DFT results

## Ti2Sn2MoSe10 (space group C2), sheet, 2 layers
rev-vdW-DF2 results
remark: doubtful: the cells may differ in a second way, such as a distortion that only some of them made, so their differences needn't come from the stated change
mean distance to the nearest neighbour: 2.535 Å
height between the outermost atoms: 9.289 Å
mean spacing of the layers: 5.990 Å

## HfSiC2 (space group P3m1), neutral Si-on-Hf antisite (site 2 of 3), 36-atom cell, from the pure elements
PBEsol results
defect formation energy: 0.43 eV

## Li₄SeSO₈ (space group P1̄, no. 2)
PBEsol results
energy of formation: -1.74 eV/atom

## Mg₂SnO₄ (space group Pbam, no. 55), (010) face, 4.9 Å thick layer
PBEsol results
mean distance to the nearest neighbour: 1.915 Å
distance between the film's outermost nuclei: 3.434 Å
shortest distance between two atoms: 1.877 Å

## LaAgZnAs2 (space group P3m1), (11-20) surface, 4.3 Å film
PBE+D3(BJ) results
remark: doubtful: it includes the strain energy of another functional's geometry
surface energy: 0.92 J/m2

## Ga₃PAsSb (space group P3m1, no. 156), (112̄0) face, 8.2 Å thick layer
WC results
electron affinity: 3.98 eV

## SrLaGaO4 (space group I4mm)
PBEsol results
energy of formation: -2.84 eV/atom

## WSiC2 (space group P3m1), Ga substituting for Si (site 2 of 3), 1 in 12
r2SCAN results
density of states within about 0.4 eV of the Fermi level: 0.319 states/eV per atom

## RhSi (space group P2₁/c, no. 14), (010) face, 4.6 Å thick layer
PBE results
mean distance to the nearest neighbour: 2.377 Å
distance between the film's outermost nuclei: 2.820 Å
shortest distance between two atoms: 2.363 Å

## HgZn7Se7S (space group Pm)
SevenNet-l3i5 (machine-learned potential) results
shear modulus (Hill average): 19.92 GPa
Young's modulus (Hill average): 53.38 GPa
highest zone-centre vibration of the computed cell: 274.7 cm⁻¹
energy of mixing from HgZn7S8 and HgZn7Se8 in the Pm structure: 3.111 meV/atom

## AlB2-type YB₂, (112̄0) face, 11.5 Å thick layer
PBE results
density of states within about 0.2 eV of the Fermi level: 0.374 states/eV per atom

## hexagonal close-packed Ru, (0001) face, 12.7 Å thick layer
r2SCAN+SOC results
calculated band gap: 0.00 eV
experiment: bulk Ru (P63/mmc): band gap = 0 eV (a metal, no gap)

## SnGe₂SeTe₂ (space group Cm, no. 8), (010) face, 8.3 Å thick layer
r2SCAN results
remark: doubtful
calculated smallest direct gap: 0.935 eV

## WNbO4 (space group Cmmm)
PBE results
calculated band gap: 0.00 eV

## AgCdIn (space group Fmmm, no. 69)
LDA results
energy of formation: -0.03 eV/atom

## TaNb2WO8 (space group Cmm2), (010) surface, 7.0 Å film
PBE results
remark: doubtful: it includes the strain energy of another functional's geometry
surface energy: 1.04 J/m2

## MgCdSnGeO₆ (space group R3, no. 146)
r2SCAN0 results
remark: doubtful: it includes the strain energy of another functional's geometry
energy of mixing from MgCdSn2O6 and MgCdGe2O6 in the R3 structure: 14.33 meV/atom

## YIn2AlO6 (space group R3), neutral H interstitial, 40-atom cell, from the pure elements
MACE-MPA-0 (machine-learned potential) results
defect formation energy: 0.41 eV

## matlockite-type BaFCl, neutral F vacancy (VF), 24-atom cell, μi = μi(pure element)
r2SCAN results
remark: doubtful: it includes the strain energy of another functional's geometry
defect formation energy: 6.71 eV

## FeB-type YNi (space group Pnma), (001) surface, 13.5 Å film
r2SCAN results
remark: doubtful: the k-mesh, or the interpolation on it, may be too coarse
density of states within about 0.2 eV of the Fermi level: 0.626 states/eV per atom

## Mg₁₄AgSb (space group P6̄m2, no. 187), neutral Sb on the Mg site (SbMg) (next to 2 Ag and 10 Mg), simulation box of 32 atoms
r2SCAN results
mean outward shift of the defect site's first shell of neighbours: 0.005 Å
largest shift of a host atom: 0.125 Å

## WMoC (space group Pnc2, no. 30), F substitutional on C (FC) (next to 4 Mo and 2 W), 25% F doping
PBE+SOC results
density of states within about 0.4 eV of the Fermi level: 0.641 states/eV per atom

## FeB (space group Cmcm), (001) surface, 7.4 Å film
PET-OMat-S (machine-learned potential) results
surface energy: 3.03 J/m2

## YSn₃ (space group Pm3̄m, no. 221), (111) face, 8.0 Å thick layer
LDA results
surface energy: 0.56 J/m2